Fe3Rh in Fm-3m by G0W0@PBEsol → inelastic lifetime τ of 2 eV electrons from PBEsol-based G0W0 3.4 fs, electron λ_inel (2 eV, G₀W₀ on PBEsol) 1.2 nm, electron λ_inel (5 eV, G₀W₀ on PBEsol) 1.1 nm, hole lifetime at 2 eV (G0W0 on PBEsol) 3.6 fs, inelastic mean free path λ_h for holes at 2 eV from one-shot GW with a PBEsol starting point 0.8 nm, ratio of majority-spin to minority-spin electron inelastic mean free paths at 2 eV (G0W0 on PBEsol) 23.5
ZnPt2Te2 in R-3m by r2SCAN+rVV10 → calculated bandgap 0.00 eV
CsDySiS4 in P212121 by r2SCAN+rVV10 → volume per atom 26.3 Å³ per atom [experimental value: volume 26.71 Å³/atom (diffraction)]
MoNbZr₇ in R3, rhombohedral by DFT (r2SCAN) → enthalpy of formation 0.04 eV atom⁻¹
LiO₆VWY in P4₂/n, tetragonal by r2SCAN+U → maximum on-site magnetic moment 1.48 Bohr magnetons, net magnetization 0.00 T, energetic preference for ferromagnetism over the lowest-lying alternative ordering -9 meV per magnetic atom
Mg₂N₃Ta in Cmc2₁, orthorhombic by DFT (r2SCAN) (remark: without LO-TO splitting) → maximum zone-center phonon frequency (no LO-TO splitting) 860 cm^-1
Lu₃O₆Y in Ia3̄, cubic by DFT (r2SCAN) → volume per atom 14.1 Å³ per atom
HgGe5Si2SbAs in Imm2, gap: HSE06, wavelength: 365, period: 100, width: 30, height: 100 by Meep, on r2SCAN → extinction ratio of the wire-grid polariser at a wavelength of 365 nm 32.3 dB, pass-axis transmittance of the wire grid at 365 nm 71 %
B₆Nb₅Ni₂Tc (113) in Cm, monoclinic, NSP calculation by DFT (r2SCAN) → surface energy 2.97 J m⁻²
boron monosulfide in I4/m, tetragonal by DFT (r2SCAN) → calculated bandgap 2.24 eV [experimental value: BS (rhombohedral (r-BS), R-3m): optical gap 3.1 eV (powder, absorption onset at 400 nm, p-type, UV-vis absorption)]
TiZn2Sn in P4/mmm, gap: HSE06 by an index that was given by hand (remark: with an index that was given by hand) → mask-induced best-focus difference between two pitches 6.6 nm, film thickness required to reach an optical density of 3 at 193 nm 48 nm, contrast of the reticle's dense line/space pattern 94.3 %, Re(ñ) of the film at 193 nm 1.80, thin-film extinction coefficient (k) at λ = 193 nm 2.20
AlGe₃Mo₂ in C2, monoclinic by DFT (r2SCAN) → enthalpy of formation -0.14 eV atom⁻¹
NaCaIn2S4 in Imma by DFT (r2SCAN) → enthalpy of formation -1.21 eV atom⁻¹
Cs₄S₃Te₃ (101) in P2₁, monoclinic by r2SCAN+rVV10 → surface energy 0.26 J m⁻²
CaHf₂O₆Pt in Cmmm, orthorhombic by DFT (r2SCAN) → B_0 185 GPa
BeNb₂O₄ in P6₃/mmc, hexagonal, temperature: 300 by Boltzmann equation in PET-MAD, on a structure that the potential relaxed and DFT didn't → average phonon thermal conductivity at 300 K from Boltzmann transport with an ML potential 17.95 W/(m·K), largest principal value of the lattice thermal conductivity tensor at 300 K (machine learning interatomic potential, phonon BTE) 20.19 W/(m·K), lattice thermal conductivity along the least conductive direction at 300 K (BTE, machine-learned potential) 13.47 W/(m·K), κ_L anisotropy (max/min) at 300 K from the phonon BTE with an ML potential 1.50, Tr(κ_L)/3 of the isotope-pure crystal at 300 K from the phonon Boltzmann equation with an ML interatomic potential 18.16 W/(m·K), average phonon linewidth-to-frequency ratio at 300 K from the Boltzmann transport equation with a machine-learned interatomic potential 1.77 %
Bi₂O₁₂Sr₂Ti₃Zn (111̄) in Cm, monoclinic by DFT (r2SCAN) → surface energy 1.08 J m⁻²
SiTa₂Te₄ in P1̄, triclinic by r2SCAN+rVV10 → magnetic moment per atom 0.00 μB per atom
Al₄Sc in Cmmm, orthorhombic by DFT (r2SCAN) → modulus of rigidity (G) 64 GPa, tensile modulus 156 GPa
CNNbZr in P4/mmm, tetragonal, spin-orbit: if heavy by DFT (r2SCAN) → logarithmic average phonon frequency ω_log in r2SCAN, including any spin-orbit correction 23.2 meV, clean-limit London penetration depth 42 nm, ξ_0 (clean limit, r2SCAN + any SOC correction) 42 nm, relative width of the superconducting gap distribution on the Fermi surface in r2SCAN, with any spin-orbit coupling correction 75 %, product λ⟨ω²⟩ of EPC constant and mean square phonon frequency in r2SCAN, with any SOC correction 1144 meV²
B₃N₂ in I4̄3d, cubic by r2SCAN with independent particles and HSE06's gap, at long wavelengths → Δn(ω→0) in the IPA 0.000, index of refraction n(λ → ∞) at the independent-particle level 2.16
CrLi₂O₃ in Cmc2₁, orthorhombic by r2SCAN+U → B_0 75 GPa
AlF₆In₃ in R3̄, rhombohedral by at 0 K, the Pockels tensor → largest clamped electro-optic coefficient 0.00 pm/V, largest clamped electro-optic figure of merit n³r/ε with ε along the field 0.00 pm/V, maximum clamped electro-optic figure of merit n³r 0.0 pm/V
CsF₉NaO₂Y₃ in Amm2, orthorhombic by r2SCAN+rVV10 → volume per atom 15.8 Å³ per atom
Os4GaGe3 in R3 by r2SCAN+rVV10 → magnetic moment per atom 0.00 μB per atom
N₆Sc₅Ti in C2/m, monoclinic by DFT (r2SCAN) → magnetic moment per atom 0.00 μB per atom
IrGaSi in Cmce by DFT (r2SCAN) → volume per atom 15.0 Å³ per atom
hafnium carbodiimide in C2/c, monoclinic by r2SCAN+rVV10 → calculated bandgap 2.69 eV
NaNb₂RbSe₄ in P6₃/mmc, hexagonal, carriers: electrons by hybrid DFT (HSE06) → maximum eigenvalue of the electron effective mass tensor at the HSE06 level 0.99 mₑ, assured electron density-of-states effective mass (HSE06) 1.78 mₑ, HSE06 Fermi surface complexity factor for electrons 8.9, assured HSE06 conduction-band complexity factor 7.1, HSE06 limited electron DOS mass 1.78 mₑ
Cs2NiSe16 in P42/nbc by r2SCAN+rVV10 → maximum directional lattice thermal conductivity at 300 K from the Boltzmann transport equation with r2SCAN 0.29 W/(m·K)
Cu3Au3Ta2Se8 in R3m, temperature: 600, bands: hse06, carriers: holes, doping: 19 by r2SCAN's bands fitted to HSE06's (with spin-orbit coupling) → electronic band gap used (HSE06 hybrid functional, spin-orbit effects included) 1.77 eV
Zn3Ti4Mo3O20 in P2/c by r2SCANh (remark: without LO-TO splitting) → maximum zone-center phonon frequency (no LO-TO splitting) 915 cm^-1